[PBEsol] La4Y2O9 (space group #146), -1% (0001) biaxial strain: (0001) out-of-plane strain = 1.219 %
[PET-OMat-S (machine-learned potential)] GaAl2Sb3 (space group P3m1), at 1 GPa: lowest Γ-point phonon frequency excluding acoustic modes (imaginary reported as negative) = 42.32 cm-1
[PET-OMat-S (machine-learned potential)] bcc Fe (space group Im-3m): atomic volume = 11.4 Å³/atom [experimental value: volume = 11.78 Å³/atom (diffraction)]
[PET-MAD-S 1.6 (machine-learned potential)] TiSnSi8C10 (space group R3m): ΔEf = -0.14 eV atom⁻¹